DFT-PBEsol predicts that a neutral Y monovacancy (next to 1 Au and 1 O) in Y<sub>4</sub>AuGaO [P2<sub>1</sub>/m, no. 11] (28-atom host supercell, chemical potentials taken from the elemental phases) has an E<sub>form</sub> of 3.1 eV.

PBEsol+DMFT gives a (10-10)-oriented surface of Nb<sub>2</sub>FeGa<sub>3</sub> [P6<sub>3</sub>/mmc, no. 194] (8.7 Å thick layer) a largest local d moment surviving at long times in the paramagnet of 0.586 μB, an instantaneous d-shell moment (maximum over sites) of 1.892 μB and a m*/m<sub>band</sub> of 1.419.

vdW-DF2 predicts that Mn2CoGe [F-43m] (remark: doubtful) has a D(E) averaged from about 0.4 eV below to about 0.4 eV above E<sub>F</sub> of 0.921 states/eV per atom, an electron spin polarization in an energy window around E<sub>F</sub> of 45.50 % and a largest atomic spin magnetic moment of 2.931 μB.

DFT-HSE06 predicts that a (11-20)-oriented surface of NaO [P6<sub>3</sub>/mmc, no. 194] (9.2 Å thick layer) has a calculated VBM–CBM gap of 3.0 eV.

PET-OMAD-S (machine-learned potential) gives Cd on the Ag site in RhAgTe<sub>4</sub> [P2/m, no. 10] (substituted fraction x = 1/4) a ΔE<sub>sub</sub> of -0.3 eV.

DFT-PBEsol predicts that Al on the Cd site in CdZn<sub>3</sub>Se<sub>2</sub>Te<sub>2</sub> [P3m1, no. 156] (substituted fraction x = 1/4) has a ΔE<sub>sub</sub> of 0.3 eV.

DFT-r2SCAN gives a neutral O interstitial in Na2AcBiSe4 [P2/m] (32-atom cell) a max. displacement of host atoms of 0.403 Å.

DFT-HSE06 gives a neutral Ti monovacancy (site 1 of 3) in ordered Zr<sub>0.625</sub>Ti<sub>0.375</sub>N [P2/m, no. 10] (32-atom host supercell, chemical potentials taken from the elemental phases) (remark: doubtful: it includes the strain energy of another functional's geometry) an E<sub>form</sub> of 2.7 eV.

HSE12s gives a (11-20)-oriented surface of BaMgPdAl [R3m, no. 160] (6.7 Å thick layer) a calculated VBM–CBM gap of 0.0 eV.

DFT-HSE06 predicts that LiAlSe₂ [I4̄2d, no. 122] has a unit cell dimension a of 5.867 Å, a unit-cell parameter c of 10.78 Å, a ρ<sub>calc</sub> of 3.435 g/cc, a mean NN distance of 2.436 Å and a shortest interatomic distance d<sub>min</sub> of 2.395 Å.

DFT-r2SCAN predicts that CaMgCu [P-62m, no. 189] has an atomic volume of 23 Å³ per atom.

DFT-r2SCAN predicts that the (11-20) surface of Ga3Al2PSb4 [R3m] (6.4 Å film) has a surface energy γ of 0.6 J m-2.

MACE-MPA-0 (machine-learned potential) gives ScCuSnS<sub>3</sub> [Cmc2<sub>1</sub>, no. 36] a G<sub>Hill</sub> of 24.05 GPa, an isotropic Young's modulus in the Voigt–Reuss–Hill (VRH) scheme of 58.30 GPa, a Poisson's ratio (Voigt–Reuss–Hill average) of 0.212, a longitudinal wave speed c<sub>L</sub> in a polycrystal of 3.915 km s⁻¹, a polycrystalline transverse sound velocity of 2.366 km s⁻¹ and an elastic Debye temperature θ<sub>D</sub> of 283.0 K.

DFT-PBEsol gives a neutral Cd-on-Sn antisite in Ag2CdSnSe4 [Pm] (32-atom cell, from the pure elements) an E<sub>form</sub> of 0.1 eV.

OFR2 predicts that MnAl<sub>5</sub> [P6<sub>3</sub>22, no. 182] has a D(E) averaged from about 0.4 eV below to about 0.4 eV above E<sub>F</sub> of 0.419 states/eV per atom.

MS1 gives CrPd<sub>3</sub>Au [C2/c, no. 15] (remark: not the ground state) a magnetic moment of 0.7 μB/atom.

DFT-r2SCAN gives a neutral As monovacancy in GaAl<sub>3</sub>P<sub>3</sub>As [Pm, no. 6] (periodic cell with 32 atoms) an average outward displacement of the defect's nearest neighbors of -0.209 Å and a max. displacement of host atoms of 0.351 Å.

rMS-RPBEl predicts that Ta substituting for Ti in TiAu2 [I4/mmm] (1 in 9) has a D(E) averaged from about 0.4 eV below to about 0.4 eV above E<sub>F</sub> of 0.527 states/eV per atom, an electron spin polarization in an energy window around E<sub>F</sub> of 41.27 %, a total spin moment m<sub>s</sub> of the cell of 4.608 μB and a largest atomic spin magnetic moment of 0.457 μB.

MACE-MPA-0 (machine-learned potential) gives beta-Sn<sub>3</sub>N<sub>4</sub> [P6<sub>3</sub>/m, no. 176] a second-order elastic constant C<sub>44</sub> of 27.84 GPa, a maximum phonon frequency at Γ (simulation cell) of 704.6 1/cm, a Poisson's ratio (Voigt–Reuss–Hill average) of 0.370, an empirical-model Hv of 5.520 GPa, a longitudinal wave speed c<sub>L</sub> in a polycrystal of 5.562 km s⁻¹ and a polycrystalline transverse sound velocity of 2.526 km s⁻¹. In experiments on Sn3N4 (Fd-3m), the Vickers hardness is 11 GPa (load 1 N).

DFT-r2SCAN gives Mg substituting for Sn in L12 Pd3Sn [Pm-3m] (1 in 8) (remark: doubtful) a total spin moment m<sub>s</sub> of the cell of 0.351 μB and a largest atomic spin magnetic moment of 0.017 μB.

DFT-HSE06 predicts that a (110)-oriented surface of TaVW<sub>4</sub> [P4/mmm, no. 123] (8.9 Å thick layer) has a WF of 4.8 eV.

DFT-HSE06 predicts that Al substituting for Pt in YPt2Pd [P4/mmm] (1 in 16) has a D(E) averaged from about 0.4 eV below to about 0.4 eV above E<sub>F</sub> of 0.293 states/eV per atom.

PET-MAD-S 1.6 (machine-learned potential) predicts that a neutral Mo vacancy (site 4 of 4) in TaMo7 [P4/mmm] (32-atom cell, Ta-rich) has an E<sub>form</sub> of 2.8 eV.

SevenNet-0 (machine-learned potential) gives Hf<sub>3</sub>In [P6<sub>3</sub>/mmc, no. 194] a bulk elastic modulus of 111 GPa.